{"compound": "Ba2ZrPbO6", "space_group": "P4/mmm", "system": "cell parameters taken from Ba2TiPbO6", "method": "HSE06 hybrid DFT", "computed band gap [eV]": 2.11}
{"compound": "W2Hf2S3Te5", "space_group": "Pm", "system": "cell parameters taken from W2Mo2S3Te5", "method": "rev-vdW-DF2", "density of states within about 0.4 eV of the Fermi level [states/eV per atom]": 0.671}
{"compound": "TiTa2Co9", "space_group": "P4/mmm", "system": "10 GPa", "method": "PET-OMat-S (machine-learned potential)", "volume [Å³ per atom]": 11.3}
{"compound": "SnPbS4", "space_group": "I-4", "method": "PBE0@PBE", "computed band gap [eV]": 2.38}
{"compound": "Co3Ni5Ge2Si2", "space_group": "P3m1", "method": "PET-OMat-S (machine-learned potential)", "energy of formation [eV per atom]": -0.32}
{"compound": "Ni2PI", "space_group": "R-3m", "method": "MACE-MPA-0 (machine-learned potential)", "remark": "doubtful: it relaxed to a cell whose proportions differ from the given one's by over 8%", "energy of formation [eV per atom]": -0.11}
{"compound": "SnSi5", "space_group": "P3m1", "method": "PET-OMAD-S (machine-learned potential)", "shear modulus (Hill average) [GPa]": 38.18, "Young's modulus (Hill average) [GPa]": 98.02, "elastic constant C11 [GPa]": 132.3, "elastic constant C12 [GPa]": 49.15, "elastic constant C13 [GPa]": 42.73, "elastic constant C33 [GPa]": 145.4}
{"compound": "CaMg2Bi2", "space_group": "P-3m1", "system": "[1-100] axis strained uniaxially by -1%", "method": "r2SCAN meta-GGA", "volume [Å³ per atom]": 29.9, "experiment": "unstrained CaMg2Bi2 (P-3m1): volume 29.57 Å³/atom (173 K, diffraction)"}